DFT results

* kesterite-type Cu2ZnGeTe4, biaxial ε∥ = -1.6%, (001) plane: HSE06 calculated direct band gap 0.674 eV
* LaScB2O6 in R-3, rhombohedral, -0.75% strain applied along the [11-20] axis: PBE0 calculated direct band gap 7.502 eV
* GeSiO4 in Cmmm, orthorhombic, +4.5% shear, axes [001] and [010]: GW (G₀W₀@PBE) calculated direct band gap 5.012 eV
* Al2PAs in R3m: HSE06@PBE calculated direct band gap 2.989 eV
* CdZnSe2 in P3m1, trigonal: HSE06@PBE calculated direct band gap 1.466 eV; vs measured: CdZnSe2 (alloy, F-43m): band gap = 2.1 eV (experimental value quoted from Adachi's 2009 compilation)
* YTaO4 in P-4m2, tetragonal: HSEsol calculated direct band gap 4.258 eV; vs measured: YTaO4 (C2/c): band gap = 5.0 eV (transmittance)
* AgLiTaNbO6 in R3, rhombohedral, in the NaLiTaNbO6 lattice: LDA calculated direct band gap 2.485 eV
* YInAlN3 in Imm2, orthorhombic: HSE06@PBE calculated direct band gap 2.494 eV
* SnBr4 in P-43m, cubic: r²SCAN+D3(BJ) calculated direct band gap 2.397 eV
* rhombohedral perovskite KNbO3: HSE06 calculated direct band gap 4.725 eV
* 3C-SiC in F-43m, +1% biaxial strain in the (001) plane: B3LYP calculated direct band gap 6.363 eV; vs measured: unstrained SiC (cubic, F-43m): smallest direct gap = 6.0 eV (300 K)
* brookite TiO2 in Pbca, orthorhombic, (010) biaxial strain, ε∥ = +1.6%, ε⊥ = 0: optB88-vdW calculated direct band gap 2.420 eV; vs measured: unstrained TiO2 (brookite, Pbca): band gap = 3.2 eV